DFT-PBEsol gives La2Ge2Se (R-3m) (at 8 GPa) (remark: without LO-TO splitting) a highest optical phonon frequency at Γ of 242 cm⁻¹. DFT-PBEsol gives tetragonal Sc₂PSe (P4/mmm) (constrained to the Sc₂AsSe lattice) a phonon contribution to the basal-plane electrical resistivity at 300 K of 20.64 uOhm cm, a ρ_c (phonon-limited, 300 K) of 19.89 uOhm cm, a λ_ep of 0.323 and an electron mean free path (EMFP) at 300 K of 7.415 nm. DFT (LDA) predicts that cubic NaAg₃TiSe₄ (P-43m) has an enthalpy of formation of -0.60 eV atom⁻¹. PBEsol0 predicts that rhombohedral CaZrO₃ (R3c) (remark: without LO-TO splitting) has a highest optical phonon frequency at Γ of 796 cm⁻¹. PET-MAD-S 1.6 (machine-learned potential) gives Zn3NF3 (Pm-3m) (remark: without LO-TO splitting) a highest optical phonon frequency at Γ of 478 cm⁻¹. DFT-PBEsol gives orthorhombic AgCNS (Pnnm) (-0.75% biaxial strain parallel to (001)) a mean atomic volume of 19.6 A^3/atom. Experimentally, unstrained AgCNS (Pnnm) has a volume of 20.16 Å³/atom (diffraction). DFT-r2SCAN predicts that InAl2GaBAs5 (Cm) (+3% biaxial strain in the (001) plane, other dimensions held) has a total energy per atom referenced to zero strain of 20.40 meV atom⁻¹ and an average in-plane stress (tensile positive) of 4.681 GPa. DFT-PBEsol predicts that Pb2Sb2O4BrCl (Amm2) has an ε(0) of 27.3.